As measured, ZnTe (F-43m) has a volume of 28.22 Å³/atom (diffraction). When ZnTe is calculated with PET-MAD-S 1.6 (machine-learned potential), the V/N is 28.5 Å^3/atom.
We ran DFT-PBE on FeCo3B2 (space group Fmm2) and found that its formation energy from the elements is -0.26 eV/atom.
When a sheet of CdPbO2 (-2% biaxial strain in its plane) is calculated with MS2, the calculated energy gap is 1.45 eV.
When Ag3In (space group P-3m1) (+2.4% biaxial strain in the (0001) plane, other dimensions held) is calculated with DFT (LDA) (remark: without LO-TO splitting), the highest phonon wavenumber at q = 0 (without LO–TO splitting) is 175 cm^-1.
When Au2O3 (space group Fdd2) (+2.4% uniaxial strain along [001], other dimensions held) is calculated with AM05, the calculated E_g^dir is 0.973 eV.
Experiment gives PbHfO3 (Pbam) a volume of 14.10 Å³/atom (100 K, diffraction). We ran DFT-r2SCAN on PbHfO3 (space group Amm2) and found that its V/N is 14.2 Å^3/atom.
We ran DFT-PBE on TaCo2 (space group Fd-3m) (on the lattice of TaV2) (remark: doubtful) and found that its magnetic moment per atom is 0.00 Bohr magnetons per atom.
We ran DFT-HSE06 on In2AlGaAs4 (space group Pm) and found that its calculated E_g^dir is 0.770 eV.